* ScAuGe (P6₃mc): r2SCAN volume 19 Å³/atom [experiment: volume = 18.34 Å³/atom (diffraction)]
* ScZr₄N₄ (I4/m): r2SCAN resistivity at 300 K of a square wire 8 nm wide in r2SCAN, with any correction for spin-orbit coupling 38.2 μΩ cm, Drude lifetime of the electrons at 300 K in r2SCAN, with any correction for spin-orbit coupling 8.1 fs, phonon-limited resistivity at 77 K by Ziman's formula in r2SCAN, with any correction for spin-orbit coupling 2.53 μΩ cm, plasma energy in r2SCAN, with any correction for spin-orbit coupling 4.17 eV, rise of the phonon-limited resistivity with temperature at 300 K in r2SCAN, with any correction for spin-orbit coupling 0.450 % per K, ratio of the highest to the lowest resistivity by direction in r2SCAN, with any correction for spin-orbit coupling 1.58
* Cd2ZnS3 (Imm2): a photodiode's simulation (drift-diffusion, with HSE06's gap and carriers and r²SCAN+rVV10's spectrum) (remark: for evenly absorbed light, since the calculation absorbs none) saturation current density 795.6 A/cm²
* LaCuOTe (lanthanum copper oxytelluride) (P4/nmm): HSE06 calculated band gap 2.2 eV [experiment: band gap = 2.31 eV (P4/nmm, 298 K, bulk)]
* Ti6Al2H (Fm-3m): phonons alone in r²SCAN, at 300 K mean free path of electrons at 300 K in r2SCAN, with any correction for spin-orbit coupling 3.5 nm, phonon-limited resistivity at 300 K 62.15 μΩ cm
* YHfF7 (P21): r²SCAN0 formation energy -4.4 eV/atom
* Y2Rh3Ge (R-3m): r2SCAN density 8.77 g/cm³, energy above competing phases -13 meV/atom, cohesive energy 5.67 eV/atom, states at Fermi level 0.53 per eV per atom
* Al₂V₄O₉ (P3̄c1): r2SCAN shear modulus 118 GPa, Young's modulus 302 GPa
* Y₈ThN₆ (R3̄): r2SCAN resistivity at 300 K 33 μΩ cm
* Tl3TaO4 (Imm2): r²SCANh calculated band gap 3.4 eV
* Ni2Se (P4/nmm): r²SCAN, from the Fermi surface mean plasma frequency 4.51 eV
* Sc2BiTe (R-3m): r²SCAN, from the optical spectrum plasma energy of the free electrons 4.02 eV
* GdI₂Br (C2/m): r2SCAN magnetic moment 0.0 μB/atom
* wolframite-type scandium niobate (P2/c), temperature: 300: HSE06 lattice thermal conductivity in its best direction at 300 K by the Boltzmann equation in HSE06 10.81 W/(m K), mean lattice thermal conductivity with one isotope of each element at 300 K by the Boltzmann equation in HSE06 8.51 W/(m K), share of the heat-carrying phonons' scattering that is by four-phonon collisions at 300 K by the Boltzmann equation in HSE06 4.0 %, free path beyond which half of the heat is carried at 300 K by the Boltzmann equation in HSE06 24.1 nm, lattice thermal conductivity along a at 300 K by the Boltzmann equation in HSE06 8.80 W/(m K), lattice thermal conductivity along b at 300 K by the Boltzmann equation in HSE06 5.90 W/(m K)
* chalcopyrite lithium gallium telluride: HSE06+D3 calculated band gap 2.4 eV [experiment: band gap = 2.31 eV (chalcopyrite)]
* AlTaO₄ (aluminum tantalate) (Pbcn): HSE06 calculated band gap 5.0 eV